Computed values

Task: estimate the PBEsol result for Sc2InGaSiO8 (Cm) (remark: doubtful).
Answer: harmonic mean of the directional hole effective masses 2.945 m_0

Task: estimate the r²SCAN result for Al₃B₅N₈ (Cm) ([100] axis strained uniaxially by -1%).
Answer: harmonic mean of the directional hole effective masses 0.710 m_0, total energy per atom referenced to zero strain 1.399 meV atom⁻¹ and uniaxial stress σ (positive in tension) -5.513 GPa

Q: What does PBEsol give for Pb₂SnTiO₆ (P4mm)?
A: The harmonic mean of the directional hole effective masses is 0.588 m_0, the C11 is 264.3 GPa, the C12 is 83.25 GPa, the C13 is 84.69 GPa and the C33 is 130.8 GPa.

Q: What does GFN1-xTB (tight binding) give for WS₂ (P6₃/mmc) ([11̄00] axis strained uniaxially by -0.75%)?
A: The harmonic mean of the directional hole effective masses is 0.650 m_0, the total energy per atom referenced to zero strain is 0.605 meV atom⁻¹ and the uniaxial stress σ (positive in tension) is -1.512 GPa.
Measurements on WS2 (single layer, P63/mmc) find a hole mass of 0.4 m_e (monolayer, film, 110 K, ARPES).

Q: What does PBE give for Li₄SrTe₂Br₂ (P4/mmm)?
A: The harmonic mean of the directional hole effective masses is 1.281 m_0, the G_VRH is 6.26 GPa, the VRH Young's modulus is 16.91 GPa, the C11 is 34.40 GPa and the C12 is 7.78 GPa.

Task: estimate the PBE+rVV10L result for TlGaS2 (P-6m2).
Answer: harmonic mean of the directional hole effective masses 0.231 m_0

Q: What does SCAN give for HfSn2SiO8 (C2/m)?
A: The harmonic mean of the directional hole effective masses is 1.693 m_0.

Q: What does PBEsol give for InAlP₂ (P3m1) ([11̄00] axis strained uniaxially by +2%)?
A: The harmonic mean of the directional hole effective masses is 0.263 m_0, the total energy per atom referenced to zero strain is 2.781 meV atom⁻¹ and the uniaxial stress σ (positive in tension) is 2.047 GPa.

Task: estimate the PBE+D3(BJ) result for Li4SrSe2F2 (P4/mmm).
Answer: harmonic mean of the directional hole effective masses 0.393 m_0

Task: estimate the SCAN result for Y₂Sc₂GaN₅ (C2/m).
Answer: harmonic mean of the directional hole effective masses 0.503 m_0

Task: estimate the PBEsol result for KAlZr2O6 (Amm2) (remark: doubtful).
Answer: harmonic mean of the directional hole effective masses 2.454 m_0

Task: estimate the PBE result for Hf₃ZrO₈ (Amm2) (remark: doubtful).
Answer: harmonic mean of the directional hole effective masses 1.270 m_0

Q: What does PW91 give for Y₃In₂Al₃N₈ (Cm) (under biaxial strain of -2.4% in the (001) plane, other dimensions fixed) (remark: doubtful)?
A: The harmonic mean of the directional hole effective masses is 0.660 m_0.

Q: What does r²SCAN+D3(BJ) give for W₂SSe₃ (C2/m) (shear strain of +4.5% between the [010] and [100] directions)?
A: The harmonic mean of the directional hole effective masses is 0.797 m_0, the total energy per atom referenced to zero strain is 2.304 meV atom⁻¹ and the shear stress component is 0.767 GPa.

Q: What does r²SCAN give for Ga₃Al₃P₄As₂ (Pmm2)?
A: The harmonic mean of the directional hole effective masses is 0.275 m_0.

Task: estimate the SCAN result for LaSnAlTiO₆ (F4̄3m) ([111] axis strained uniaxially by -1%) (remark: doubtful).
Answer: harmonic mean of the directional hole effective masses 0.930 m_0

Q: What does LDA give for AsB₃O₆ (C2) (uniaxial [001] strain of +3%, laterally clamped)?
A: The harmonic mean of the directional hole effective masses is 2.970 m_0, the total energy per atom referenced to zero strain is 5.267 meV atom⁻¹ and the uniaxial stress σ (positive in tension) is 5.749 GPa.

Q: What does PBEsol give for YSc₂InN₄ (I4̄m2) (uniaxial [110] strain of +1.6%, laterally clamped)?
A: The harmonic mean of the directional hole effective masses is 0.372 m_0, the total energy per atom referenced to zero strain is 3.247 meV atom⁻¹ and the uniaxial stress σ (positive in tension) is 5.448 GPa.

Q: What does PBE give for SrCaSn (Pnma)?
A: The harmonic mean of the directional hole effective masses is 0.351 m_0.

Q: What does LDA give for InGaS₂ (P6₃mc) (+1.5% (0001) biaxial strain)?
A: The harmonic mean of the directional hole effective masses is 0.218 m_0.

Task: estimate the LDA result for B₁₂PbSn (P4/mmm) (at 12 GPa) (remark: doubtful).
Answer: harmonic mean of the directional hole effective masses 0.383 m_0

Q: What does PBEsol give for LiBiTi₂O₆ (R3) (-1.5% (0001) biaxial strain)?
A: The harmonic mean of the directional hole effective masses is 1.895 m_0, the total energy per atom referenced to zero strain is 4.803 meV atom⁻¹ and the avg. in-plane stress (+ = tension) is -4.233 GPa.

Task: estimate the PBE result for Pb₂HfZrO₆ (Pmm2) (remark: doubtful).
Answer: harmonic mean of the directional hole effective masses 0.611 m_0

Q: What does revPBE+D3(BJ) give for SrGa₂As₂ (P2₁/c) (-3% (001) biaxial strain) (remark: doubtful: the k-points may have missed a band edge, or a crossing of bands)?
A: The harmonic mean of the directional hole effective masses is 0.734 m_0.

Q: What does GLLB-SC give for MgCd2HgSe4 (Pmm2) (-1.5% uniaxial strain along [010])?
A: The harmonic mean of the directional hole effective masses is 0.631 m_0.

Task: estimate the GLLB-SC result for a free-standing 2D crystal of InGaSSe (strained +1% along both in-plane axes).
Answer: harmonic mean of the directional hole effective masses 2.942 m_0

Q: What does PBEsol give for delafossite LuAgO₂ (remark: doubtful)?
A: The harmonic mean of the directional hole effective masses is 0.697 m_0.

Q: What does PBE give for B6N5P (R3)?
A: The harmonic mean of the directional hole effective masses is 1.425 m_0.

Q: What does PBE give for HfZr₂O₆ (I4/mmm) (remark: doubtful)?
A: The harmonic mean of the directional hole effective masses is 0.718 m_0.

Q: What does PBE+D3(BJ) give for Sn₅S₉Se (P3m1)?
A: The harmonic mean of the directional hole effective masses is 0.532 m_0.

Task: estimate the PBEsol result for Ba₂PbGeF₁₂ (C2/m) ([010] axis strained uniaxially by -1.5%).
Answer: harmonic mean of the directional hole effective masses 3.247 m_0, total energy per atom referenced to zero strain 0.843 meV atom⁻¹ and uniaxial stress σ (positive in tension) -0.918 GPa

Task: estimate the PBEsol result for CdSc₂O₄ (Fd3̄m) (remark: doubtful).
Answer: harmonic mean of the directional hole effective masses 0.861 m_0